Calculated properties

Crystal	Space group	System	Method	Volume [A^3/atom]	measured
Rb4Ni2O5	P21/c	-	PBE+U	20	-
Li2CaSiO4	P3_121	-	DFT (PBEsol)	11	Li2CaSiO4 (I-42m): volume = 10.33 Å³/atom (diffraction)
CaZn2	Imma	-	DFT (PBEsol)	20	-
SnMgO2	P4/nmm	-	DFT (LDA)	14	-
Cd4Se2STe	Pmm2	-	PET-OMAD-S (machine-learned potential)	29	-
SrHfSb6	Cm	under an applied pressure of 3 GPa	MACE-MPA-0 (machine-learned potential)	27	-
Nb2AlCN2	I4mm	-	DFT (r2SCAN)	10	-
Ti2CN	R-3m	under biaxial strain of +3% in the (0001) plane	DFT (PBE)	10	-
AgCuPdSn	F-43m	-	DFT (LDA)	16	-
alpha-NaOH	Cmcm	-	r2SCAN+D4	10	NaOH (P21/m): volume = 10.98 Å³/atom (diffraction)
AlGa2P3O12	C2	+1% axial strain in the [010] direction	DFT (PBE)	14	-
ordered Ge0.75Si0.25	P-4m2	-	DFT (LDA)	21	-